Computed values

Calculations on AlV4S8 (space group F-43m) with LDA yield a V spin moment of 0.00 μB.

With rVV10, we obtain for Tl6SeI4 (space group P4/mnc) a mean atomic volume of 38 Å3/atom. In the lab, Tl6SeI4 (P4/mnc) shows a volume of 37.04 Å³/atom (diffraction).

Calculations on A15-type V3Ge with optB86b-vdW yield a mean atomic volume of 13 Å3/atom. Measurements on it find a volume of 13.48 Å³/atom (diffraction).

Calculations on La5Si3 (space group I4/mcm) with LDA yield a magnetization M of 0.0 Bohr magnetons per atom.

Calculations on YNi2B2C (space group I4/mmm) with PBE yield a K_0 of 183 GPa. In experiments on it, the bulk modulus is 200 GPa (298 K, compression under pressure).

Calculations on TiB (space group Pnma) with PBE+D3 yield a magnetization M of 0.0 Bohr magnetons per atom.

Calculations on KZn4(BO3)3 (space group P2/c) with vdW-DF3-opt2 yield a mean atomic volume of 13 Å3/atom. As measured, it has a volume of 12.70 Å³/atom (diffraction).

With B3LYP, we obtain for wurtzite CdSe a formation energy of -0.8 eV atom⁻¹. In the lab, it shows a formation enthalpy of -144.8 kJ/mol (hexagonal, 298 K).

With PBEsol, we obtain for orthorhombic Ag2SO4 (space group Fddd) a unit-cell parameter a of 5.468 Å, a lattice constant b of 11.368 Å and a unit cell dimension c of 12.218 Å. When it is measured, a = 5.796, b = 10.224, c = 12.667 Å (diffraction, on the paper's own axes).

Calculations on BaPd(IO3)4 (space group P1) with r2SCAN0 yield a unit-cell parameter a of 5.807 Å, a lattice constant b of 7.332 Å, a unit cell dimension c of 8.089 Å, an angle between the b and c axes of 105.29 °, a β angle of 94.38 ° and an angle between the a and b axes of 112.51 °.

Calculations on sinoite (Si2ON2) with B3LYP yield a unit-cell parameter a of 8.915 Å, a lattice constant b of 5.536 Å and a unit cell dimension c of 4.888 Å. In experiments on it, a = 8.891, b = 5.478, c = 4.83 Å (diffraction, on the paper's own axes).

Calculations on pyrope garnet Mg3Al2Si3O12 with r2SCAN+D4 yield a highest zone-center phonon frequency with LO-TO splitting of 1075 cm-1.